DFT results

[r2SCAN+D3(BJ)] HfMo3N4 (space group #221): cell volume per atom = 10 A^3/atom
[r2SCAN] AlBN2 (space group Pmn21), +2% biaxial strain in the (100) plane: cell volume per atom = 8 A^3/atom
[PBEsol] MgRuSn (space group Pmmm): cell volume per atom = 20 A^3/atom
[r2SCAN-L] Hf2CP (space group #194): cell volume per atom = 15 A^3/atom
[PET-OMAD-S (machine-learned potential)] ZrAuAg (space group #107): cell volume per atom = 18 A^3/atom
[r2SCAN] VPtGe (space group #11), +1.5% biaxial strain in the (100) plane: cell volume per atom = 15 A^3/atom
[PBEsol] Sc2SbS (space group C2/m): cell volume per atom = 20 A^3/atom
[r2SCAN+D3(BJ)] magnesium gallium selenide (MgGa2Se4) (space group #166): cell volume per atom = 24 A^3/atom
[r2SCAN+D3(BJ)] Au4Si (space group #121), -1.5% uniaxial strain along [110]: cell volume per atom = 18 A^3/atom
[r2SCAN] W3VN4 (space group #156) (remark: doubtful): cell volume per atom = 12 A^3/atom
[PET-OMat-S (machine-learned potential)] GeSb2Se2Te2 (space group #166), +2% biaxial strain in the (10-10) plane: cell volume per atom = 28 A^3/atom
[SCAN+rVV10] Ta2O5 (space group Cmmm): cell volume per atom = 14 A^3/atom [experimental value: Ta2O5 (Pmmm): volume 12.73 Å³/atom (diffraction)]
[SevenNet-0+D3(BJ) (machine-learned potential)] GeAlSbSe (space group #156): cell volume per atom = 26 A^3/atom
[r2SCAN] WNbRuNi (space group #2): cell volume per atom = 14 A^3/atom
[TM] AlB2-type NbB2 (space group P6/mmm): cell volume per atom = 9 A^3/atom
[r2SCAN] In4NPAs2 (space group #115): cell volume per atom = 24 A^3/atom
[rev-vdW-DF2] zinc-blende beryllium sulfide: cell volume per atom = 14 A^3/atom
[LDA] MgLaNi2P2 (space group #164), -1.5% biaxial strain in the (11-20) plane: cell volume per atom = 15 A^3/atom
[SevenNet-0 (machine-learned potential)] LaYO2H2 (space group P-4m2), 1 + 1 superlattice: cell volume per atom = 14 A^3/atom
[PET-OMat-S (machine-learned potential)] MgZn2Sb2 (space group P-3m1): cell volume per atom = 24 A^3/atom
[r2SCAN] Pb2HgSnSe4 (space group R-3m): cell volume per atom = 27 A^3/atom
[MEAM (force field)] MnFe2Ni (space group #139), +1% biaxial strain in the (001) plane: cell volume per atom = 12 A^3/atom
[vdW-DF2] ScNi2Si2 (space group #139): cell volume per atom = 15 A^3/atom
[EAM (force field)] MgPd2Au (space group C2/m): cell volume per atom = 17 A^3/atom
[PBEsol] TlInSeCl6 (space group #82), -0.8% uniaxial strain along [001]: cell volume per atom = 26 A^3/atom
[PET-OMat-S (machine-learned potential)] Ca6NiPd2In3 (space group #65) (remark: doubtful: it relaxed to a cell whose proportions differ from the given one's by over 8%): cell volume per atom = 25 A^3/atom
[PBEsol] AlGaN2 (space group #129), 4 + 4 superlattice: cell volume per atom = 9 A^3/atom
[AM05] SrCa2LaNi (space group #123): cell volume per atom = 34 A^3/atom
[HSE06] LaGaCO (space group R-3m): cell volume per atom = 16 A^3/atom
[PET-OMAD-S (machine-learned potential)] Al3Ga2Sb2As3 (space group #8), +0.5% biaxial strain in the (001) plane: cell volume per atom = 25 A^3/atom
[PET-MAD-S 1.6+D3(BJ) (machine-learned potential)] MgGePAs (space group I212121): cell volume per atom = 23 A^3/atom
[PET-OMAD-S (machine-learned potential)] Na2BeS2 (space group #72): cell volume per atom = 18 A^3/atom